Calculated properties

* Ag2Cu2O3 (silver copper oxide) in I41/amd, at 3 GPa: DFT (r2SCAN) volume per atom 12.9 Å³ per atom; vs experiment: Ag2Cu2O3 (I41/amd) at ambient pressure: volume 13.22 Å³/atom (diffraction)
* intermetallic MnIn2 in P4/mmm: optPBE-vdW volume per atom 21.8 Å³ per atom
* HgMg2S2Te in P3m1, +0.5% uniaxial strain parallel to [0001]: hybrid DFT (HSE06) volume per atom 26.9 Å³ per atom
* selenium monoxide in Ama2: r2SCAN+D4 volume per atom 17.3 Å³ per atom
* α-MoB2 in P6/mmm, +1% uniaxial strain along [1-100]: PET-OMAD-S (machine-learned potential) volume per atom 8.7 Å³ per atom; vs experiment: unstrained MoB2 (P6/mmm): volume 8.14 Å³/atom (diffraction)
* CaCdZn2O4 (calcium cadmium zinc oxide) in P3m1: MACE-MPA-0 (machine-learned potential) volume per atom 14.9 Å³ per atom
* intermetallic BaCa3Rh6Cu2 in R3m: DFT (PBEsol) volume per atom 17.5 Å³ per atom
* Rb2ZrBr6 in Fm-3m: DFT (PBEsol) volume per atom 33.2 Å³ per atom
* Pb3CdSe2Te2 in R-3m, -0.75% (11-20) biaxial strain: DFT (r2SCAN) volume per atom 30.1 Å³ per atom
* BaAuLiGe2 (barium gold lithium germanide) in I-4m2: DFT (PBEsol) volume per atom 21.6 Å³ per atom
* FeSbSe in P21/c, +2.4% biaxial strain in the (001) plane: DFT (r2SCAN) volume per atom 18.7 Å³ per atom
* elemental selenium in Cmme: r2SCAN+rVV10 volume per atom 29.5 Å³ per atom; vs experiment: Se (P21/c): volume 29.25 Å³/atom (150 K, diffraction)